{"compound": "bromellite (beryllia)", "system": "at the r²SCAN equilibrium geometry", "experiment": "band gap = 10.5 eV (300 K, average over anisotropy)", "method": "CAM-B3LYP", "calculated band gap [eV]": 13.15}
{"compound": "thiospinel CuV2S4", "experiment": "band gap = 0 eV (spinel, a metal, no gap)", "method": "revPBE+D3", "calculated band gap [eV]": 0.00}
{"compound": "witherite (barium carbonate)", "method": "DFT (PBE)", "calculated band gap [eV]": 4.46}
{"compound": "alpha-Na2B4O7", "space_group": "P-1", "method": "DFT (r2SCAN)", "calculated band gap [eV]": 5.25}
{"compound": "Ca12Al14O33", "space_group": "I-4", "experiment": "Ca12Al14O33 (I-43d): band gap = 7.0 eV (stoichiometric insulating C12A7, approximate)", "method": "optB86b-vdW", "calculated band gap [eV]": 1.86}
{"compound": "rock-salt lead(II) sulfide", "experiment": "band gap = 0.41 eV (bulk)", "method": "RPBE", "calculated band gap [eV]": 0.71}
{"compound": "orthorhombic strontium bismuth niobate", "system": "at the r²SCAN equilibrium geometry", "experiment": "band gap = 3.43 eV (orthorhombic)", "method": "G₀W₀@PBE", "calculated band gap [eV]": 3.91}
{"compound": "orthorhombic copper zinc silicon sulfide", "system": "at the r²SCAN equilibrium geometry", "experiment": "band gap = 3.04 eV (orthorhombic, wurtzite-derived)", "method": "HISS", "calculated band gap [eV]": 3.24}
{"compound": "chalcopyrite AgFeSe2", "experiment": "band gap = 0.23 eV (chalcopyrite)", "method": "DFT (PBE)", "calculated band gap [eV]": 0.10}
{"compound": "Pb5Ge3O11", "space_group": "P3", "experiment": "band gap = 3.2 eV (single crystal, approximate)", "method": "BEEF-vdW", "calculated band gap [eV]": 2.58}
{"compound": "phosphorus pentaselenide", "space_group": "P2_1/c", "system": "lattice parameters and atomic positions from r2SCAN+rVV10", "method": "G₀W₀@HSE06", "calculated band gap [eV]": 2.60}
{"compound": "CdI2-type magnesium iodide", "method": "LAK", "calculated band gap [eV]": 4.14}
{"compound": "Na2ZnSn2S6", "space_group": "Fdd2", "system": "lattice parameters and atomic positions from r2SCAN+rVV10", "experiment": "band gap = 2.71 eV (orthorhombic)", "method": "hybrid DFT (HSE06)", "calculated band gap [eV]": 2.83}
{"compound": "kotoite-type nickel orthoborate", "method": "PBE0", "calculated band gap [eV]": 5.68}
{"compound": "Fe2BP3O12", "space_group": "P6_3/m", "method": "rev-vdW-DF2", "calculated band gap [eV]": 1.27}
{"compound": "scheelite strontium tungstate", "method": "hybrid DFT (HSE06)", "calculated band gap [eV]": 6.17}
{"compound": "LiMnPO4", "space_group": "Pnma", "method": "PBE+U", "calculated band gap [eV]": 4.06}
{"compound": "haydeeite (Cu3Mg(OH)6Cl2)", "method": "revPBE+D3", "calculated band gap [eV]": 0.76}
{"compound": "NaSmP2S6", "space_group": "P2_1/c", "system": "at the r²SCAN equilibrium geometry", "method": "G₀W₀@r2SCAN", "remark": "4f levels left out", "calculated band gap [eV]": 4.47}
{"compound": "Bi2I4O13", "space_group": "P2_12_12_1", "method": "B3LYP", "calculated band gap [eV]": 4.97}
{"compound": "mercury(I) sulfate", "space_group": "P2/c", "method": "SCAN", "calculated band gap [eV]": 2.61}
{"compound": "Cs2HgSn3S8", "space_group": "P2_12_12_1", "experiment": "band gap = 2.72 eV (orthorhombic)", "method": "vdW-DF2", "calculated band gap [eV]": 1.23}
{"compound": "orthorhombic lithium indium sulfide", "system": "at the r²SCAN equilibrium geometry", "experiment": "band gap = 3.56 eV (298 K)", "method": "G₀W₀@HSE06", "calculated band gap [eV]": 4.11}
{"compound": "Na3Sn2ClF6", "space_group": "R-3c", "system": "on the r2SCAN structure", "experiment": "optical gap = 3.88 eV (UV-vis-NIR diffuse reflectance edge)", "method": "QSGW", "calculated band gap [eV]": 6.89}